Calculated properties

[DFT-HSE06] monoclinic NaGeSbO5 (space group C2/c), aluminum substitutional on germanium, 1 of 6 replaced: calculated maximum bandgap in the neighbourhood of the Fermi energy = 3.752 eV, calculated electronic gap between occupied and empty levels = 0.381 eV, total spin moment per cell = 1 μ_B, maximum local spin moment = 0.295 μ_B
[DFT-HSE06] cubic magnesium peroxide (MgO2) (space group Pa-3), arsenic substitutional on magnesium, 1 of 16 replaced (remark: doubtful: the run may have ended in a false, metastable or unconverged electronic or spin state): calculated maximum bandgap in the neighbourhood of the Fermi energy = 2.967 eV, calculated electronic gap between occupied and empty levels = 0.000 eV [lab value: MgO2 (Pa-3): optical gap 4.41 eV (nanostructure, UV-Vis absorption)]
[PBE0] MgTlF3 fluoroperovskite: calculated maximum bandgap in the neighbourhood of the Fermi energy = 5.942 eV, calculated electronic gap between occupied and empty levels = 5.942 eV
[DFT-HSE06] monoclinic AgIn2Te3I (space group Cm), chlorine substitutional on tellurium (next to 3 In), with 8.33% chlorine: calculated maximum bandgap in the neighbourhood of the Fermi energy = 0.703 eV, calculated electronic gap between occupied and empty levels = 0.000 eV